Computed values

At the r²SCAN level, Sr(N3)2 in I4/mcm (remark: without LO-TO splitting) shows a maximum zone-center phonon frequency (no LO-TO splitting) of 2204 cm^-1.
According to r²SCAN, Rb2PtTeSe in Imm2 has a density ρ of 5.86 g/cm³, an energy relative to the most stable decomposition products of 15 meV per atom and a cohesive energy per atom of 3.39 eV per atom.
According to PBEsol, Reuss's bound at 300 K, Sc2Rh5GaB2 in P4/mbm has a B_R (300 K, PBEsol) of 207.4 GPa.
According to optB86b-vdW, AgBiSCl2 in Cmcm has a cell volume per atom of 24 Å³ per atom. In the lab, AgBiSCl2 (Cmcm) shows a volume of 24.02 Å³/atom (diffraction).